Simulation summary

## Cr3Ge [Pm-3n, no. 223]
DFT (r2SCAN) results
interband ε2 (3 eV): 20
interband ε2 (5 eV): 10

## RbFeInCl6 [C2]
r2SCAN+U+rVV10 results
mean electron effective mass: 8.50 m_e

## Cu3AuAl2 [I41/amd, no. 141]
DFT (r2SCAN) results
bulk modulus: 148 GPa

## ScRhPdCu [Pmmm]
DFT (r2SCAN) results
interband ε2 (0.5 eV): 21
interband ε2 (0.75 eV): 19
interband ε2 (1 eV): 15
interband ε2 (1.25 eV): 18
interband ε2 (1.5 eV): 16
interband ε2 (2 eV): 31

## BaSrZnWO6 [F-43m, no. 216]
DFT (r2SCAN) results
shear modulus: 67.5 GPa
Young's modulus: 176 GPa
Poisson ratio: 0.30
density: 7.29 g/cm³
hydrostatic bulk modulus: 148 GPa
universal anisotropy index: 0.43

## Mg8Sn2Si [C2/m, no. 12]
DFT (r2SCAN) results
reflectance (450 nm): 68 %
reflectance (550 nm): 61 %
reflectance (633 nm): 58 %
reflectance (650 nm): 58 %

## Sc2Mg2AuHgZn2 [P-4m2, no. 115]
DFT (r2SCAN) results
interband ε2 (0.5 eV): 42
interband ε2 (0.75 eV): 49
interband ε2 (1 eV): 45
interband ε2 (1.25 eV): 30
interband ε2 (1.5 eV): 15
interband ε2 (2 eV): 10

## Na2CaPaF8 [I-4m2]
DFT (r2SCAN) results
other spins edge below the valence band top: 5.35 eV
other spins edge above the conduction band bottom: 0.63 eV

## Pr2Rh3Ge5 [Ibam, no. 72]
DFT (r2SCAN) results
nearest neighbours (Rh–Ge): 2.43 Å
nearest neighbours (Pr–Ge): 3.02 Å

## Ca2PaNpO8 [P2/m, no. 10]
DFT (r2SCAN) results
energy above hull: 64 meV/atom
cohesive energy: 6.44 eV/atom
density: 7.29 g/cm³
formation energy with spin-orbit coupling: -3.340 eV/atom

## MgFe2SbO6 [P1, no. 1]
r2SCAN+U results
field gradient Vzz (Mg): 0.67 ×10²¹ V/m²
field gradient's asymmetry (Mg): 0.24
quadrupole coupling size (Mg): 3.23 MHz
highest NQR line (Mg): 0.958 MHz
field gradient Vzz (Sb): -1.89 ×10²¹ V/m²
field gradient's asymmetry (Sb): 0.29

## MnFe4B2P [I4/mcm, no. 140]
DFT (r2SCAN) results
elastic constant (C11): 334 GPa
elastic constant (C12): 104 GPa
elastic constant (C13): 132 GPa
elastic constant (C33): 334 GPa
elastic constant (C44): 142 GPa
elastic constant (C66): 118 GPa

## EuNiH3 [Pm-3m, no. 221]
DFT (r2SCAN) results
unscreened plasma energy of free electrons: 4.17 eV
lowest plasmon: 9.10 eV
sunlight absorbed by an opaque piece: 53 %
daylight through a 10 nm film: 55 %
mean interband ε2 from 800 to 2500 nm: 11

## Tl4Ra3O9 [R32, no. 155]
DFT (r2SCAN) results
volume: 17.4 Å³/atom

## Ti4RhPt3 [Pm, no. 6]
DFT (r2SCAN) results
mean Bader basin volume (Ti): 9.7 Å³
mean Bader basin volume (Rh): 20.2 Å³
mean Bader basin volume (Pt): 22.6 Å³

## Y5AuIn4 [P4/mmm, no. 123]
DFT (r2SCAN) results
plasma frequency: 3.57 eV
rms Fermi velocity: 4.67 ×10⁵ m/s
resistivity times mean free path: 20.5 ×10⁻¹⁶ Ω m²
lowest plasma frequency: 3.43 eV
highest plasma frequency: 3.63 eV
resistivity times mean free path along best axis: 20.0 ×10⁻¹⁶ Ω m²

## AgAuZn6 [P-6m2, no. 187]
DFT (r2SCAN) results
electrons per atom (filled shells, Ag 4d): 9.8
band centre from the Fermi level (filled shells, Ag 4d): -5.65 eV
electrons per atom (filled shells, Au 5d): 9.8
band centre from the Fermi level (filled shells, Au 5d): -5.42 eV
electrons per atom (filled shells, Zn 3d): 10
band centre from the Fermi level (filled shells, Zn 3d): -7.95 eV

## YNi [Cmcm, no. 63]
DFT (r2SCAN) results
formation energy: -0.37 eV/atom

## La3Sb2Te [P-3m1, no. 164]
r2SCAN+rVV10 results
width of hyperbolic range: 0.00 eV
mean interband ε2 from 800 to 2500 nm: 0.48

## BaSrCuO3 [Imm2, no. 44]
r2SCAN shifted to the HSE06 gap results
refractive index at long wavelengths: 2.19
electronic permittivity: 4.79
refractive index at 589 nm: 2.38
birefringence at long wavelengths: 0.700
birefringence at 589 nm: 1.072
onset of direct absorption at 1 per μm: 3.23 eV

## Rh2TiAl [I4/mmm, no. 139]
DFT (r2SCAN) results
interband ε2 (0.5 eV): 12
interband ε2 (0.75 eV): 15
interband ε2 (1 eV): 17
interband ε2 (1.25 eV): 17
interband ε2 (1.5 eV): 19
interband ε2 (2 eV): 21

## Ta2CoAs [P21/m, no. 11]
DFT (r2SCAN) results
plasma frequency: 3.13 eV
rms Fermi velocity: 3.56 ×10⁵ m/s
resistivity times mean free path: 18.9 ×10⁻¹⁶ Ω m²
lowest plasma frequency: 2.48 eV
highest plasma frequency: 4.00 eV
resistivity times mean free path along best axis: 12.0 ×10⁻¹⁶ Ω m²

## Ni2Pt7 [P-31m, no. 162]
DFT (r2SCAN) results
field gradient Vzz (Ni): -1.09 ×10²¹ V/m²
field gradient's asymmetry (Ni): 0.00
quadrupole coupling size (Ni): 4.28 MHz
highest NQR line (Ni): 2.14 MHz

## Cs2RbCu2Br6 [P-1, no. 2]
r2SCAN+U+rVV10 results
field gradient Vzz (Cs): 2.75 ×10²¹ V/m²
field gradient's asymmetry (Cs): 0.63
quadrupole coupling size (Cs): 0.228 MHz
highest NQR line (Cs): 0.047 MHz
field gradient Vzz (Rb): 4.40 ×10²¹ V/m²
field gradient's asymmetry (Rb): 0.41

## La2Cu2AsO2Se [P4mm, no. 99]
DFT (r2SCAN) results
mean interband ε2 from 800 to 2500 nm: 4.6

## RbEuS2 [R-3m]
r2SCAN+rVV10 results
mean Bader basin volume (Rb): 27.9 Å³
mean Bader basin volume (Eu): 18.1 Å³
mean Bader basin volume (S): 34.0 Å³

## HfTaSe4 [P2/m, no. 10]
r2SCAN+rVV10 results
mean Bader charge (Hf): 1.99 e
mean Bader charge (Ta): 1.80 e
mean Bader charge (Se): -0.95 e

## KYGeSe4 [P21, no. 4]
r2SCAN+rVV10 results
electrons per atom (filled shells, K 3p): 6.0
band centre from the valence band top (filled shells, K 3p): -13.33 eV
electrons per atom (filled shells, Y 4d): 1.7
electrons per atom (filled shells, Ge 4s): 1.2
band centre from the valence band top (filled shells, Ge 4s): -9.40 eV
electrons per atom (filled shells, Ge 4p): 2.3

## TlNbF6 [R-3, no. 148]
DFT (r2SCAN) results
formation energy: -3.07 eV/atom

## Ca8InN4 [I4/m]
DFT (r2SCAN) results
calculated band gap: 0.00 eV

## fergusonite yttrium tantalate [C2/c, no. 15]
GW (G0W0 from r2SCAN) results
calculated least direct gap: 6.52 eV
quasiparticle weight at valence top: 0.78
quasiparticle weight at conduction bottom: 0.82
calculated band gap with spin-orbit coupling: 6.35 eV
calculated least direct gap with spin-orbit coupling: 6.50 eV
lab value: band gap = 5.0 eV (transmittance)

## MgTe2F10 [Ibam]
r2SCAN+rVV10 shifted to the HSE06 gap results
refractive index at long wavelengths: 1.60
electronic permittivity: 2.57
refractive index at 589 nm: 1.62
birefringence at long wavelengths: 0.053
birefringence at 589 nm: 0.058
Abbe number: 49